First-principles data

[CAM-B3LYP] Aurivillius-phase SrBi₂Nb₂O₉ [Cmc2₁], at the r²SCAN equilibrium geometry: calculated VBM–CBM gap = 6.61 eV; vs measured: band gap = 3.43 eV (powder, UV-visible absorption edge)
[r²SCAN0] MgTe₂O₅ [Pbcn]: atomic volume = 14.3 Å³/atom; vs measured: volume = 14.44 Å³/atom (295 K, diffraction)
[GGA-PBE] brucite Mg(OH)₂ [P-3m1]: C33 = 35.4 GPa, C44 = 18.4 GPa, C66 = 52.8 GPa; vs measured: C33 = 46.3 GPa (brucite, trigonal, single crystal, 300 K, Brillouin scattering), C44 = 21.7 GPa (brucite, trigonal, single crystal, 300 K, Brillouin scattering)
[vdW-DF3-opt2] NaInO2 [R-3m]: calculated smallest valence-to-conduction band separation at the same k-point = 2.08 eV; vs measured: band gap = 3.9 eV (rhombohedral delafossite, powder, diffuse reflectance spectroscopy)
[AM05] Li₂PbGeS₄ [I-42m]: calculated smallest valence-to-conduction band separation at the same k-point = 2.28 eV
[AM05] tetragonal CsAuI₃ perovskite [I4/mmm]: calculated VBM–CBM gap = 0.75 eV; vs measured: optical gap = 1.31 eV (distorted perovskite, optical reflectivity)
[AM05] δ-CsPbI₃: E_form = -1.00 eV/atom; vs measured: formation enthalpy = -538.9 kJ/mol (solution calorimetry in DMSO)
[revPBE+D3] LaNiC₂ [Amm2]: atomic volume = 13.6 Å³/atom
[r²SCAN+rVV10] GdAlO₃ perovskite [Pnma]: bulk modulus B = 208 GPa; vs measured: bulk modulus = 203 GPa (perovskite, adiabatic aggregate value)
[RPBE] chalcopyrite CuAlTe₂: atomic volume = 29.1 Å³/atom
[RPBE] thortveitite-type Mn2P2O7 [C2/m]: E_form = -1.85 eV/atom
[GGA-PBEsol] calcite-type GaBO₃: E_form = -2.20 eV/atom
[rev-vdW-DF2] half-Heusler TiCoSb: C33 = 268 GPa, C44 = 68.5 GPa, C66 = 68.5 GPa
[r²SCAN+D4] CsCl-type TiFe: m_spin(Ti) = 0.00 μ_B, m_spin(Fe) = 0.00 μ_B
[AM05] spinel ZnGa₂O₄ (remark: without LO-TO splitting): highest Γ-point phonon frequency = 679 cm^-1; vs measured: highest zone-centre phonon = 706 cm⁻¹ (powder, Raman)
[B3LYP] kesterite Cu2ZnGeS4 [I-4], on the r2SCAN structure: calculated smallest valence-to-conduction band separation at the same k-point = 2.16 eV; vs measured: band gap = 2.11 eV (10 K, optical transmission)